Calculated properties

compound  symmetry  case  observed  theory  remark  result
La4PdNiO8  C2/m  at 1.5 GPa  -  PBE  not the ground state  unit-cell edge length a 13.38 Å; lattice parameter b 3.918 Å; c-axis lattice parameter 8.023 Å; ρ_calc 6.835 g/cm³; mean NN distance 2.136 Å; min. Ni–1NN distance 1.959 Å
orthorhombic Sc2InN3  Immm, #71  -  -  HSE06  -  theoretical energy band gap 2.27 eV
Ta6Co16Si7  Fm-3m  -  -  PBE  -  maximum site-projected spin moment 0.000 μB
rhombohedral LuGa3O6  R3, #146  -  -  MACE-MPA-0+D3(BJ) (machine-learned potential)  -  volume 10.6 Å³/atom
anti-La2O3-type Mg3Sb2  -  +1% isotropic strain within the (11-20) plane  -  LDA  doubtful: the gap is so narrow that the bands may be crossed or inverted  theoretical direct band gap 0.956 eV
SnMoTe4  -  nanosheet  -  BLYP  doubtful  vacuum work function 4.18 eV
orthorhombic Pb2SnTiO6  Pmm2, #25  -  -  r2SCAN  -  formation energy per atom -2.09 eV per atom
orthorhombic PdAg3  Pnnm, #58  -  -  PBE  -  unit-cell edge length a 4.976 Å; lattice parameter b 9.460 Å; c-axis lattice parameter 2.907 Å; ρ_calc 10.44 g/cm³; mean NN distance 2.874 Å
ilmenite-type LiNbO3  R-3, #148  -1.2% isotropic strain within the (10-10) plane  unstrained LiNbO3 (R-3): a = 5.212, c = 14.356 Å (diffraction); unstrained LiNbO3 (R3c): density = 4644 kg/m³ (single crystal, 277 K)  PBEsol  -  c-axis lattice parameter 13.99 Å; ρ_calc 4.530 g/cm³; mean NN distance 1.926 Å; min. Nb–1NN distance 1.880 Å; maximum first-shell bond length around niobium 2.123 Å; (10-10) out-of-plane strain 0.767 %
trigonal Ag7In3  P3m1, #156  -  -  r2SCAN+rVV10  -  electronic DOS in a window of about ±0.2 eV centered on the Fermi energy 0.317 states/eV per atom
WMoS4  -  sheet  -  LDA  -  E_vac − E_VBM 6.12 eV
tetragonal La2ScRuO6  P4/mmm, #123  at 6 GPa  -  PBEsol  -  dilatation ΔV/V -2.924 %
monoclinic ordered Al1.5Ga0.5O3  Cm, #8  -1.5% isotropic strain within the (010) plane  -  r2SCAN  -  me* 0.37 m₀
tetragonal LiAgCl2  P4/mmm, #123  -  -  optB88-vdW  -  theoretical direct band gap 2.271 eV
ZnSe  F-43m  on the lattice of ZnS  unstrained ZnSe (F-43m): band gap = 2.6 eV (0 K)  GLLB-SC  -  theoretical direct band gap 2.922 eV
BaSrZrTiO6  Pmm2  -  -  HSE06  -  theoretical energy band gap 3.95 eV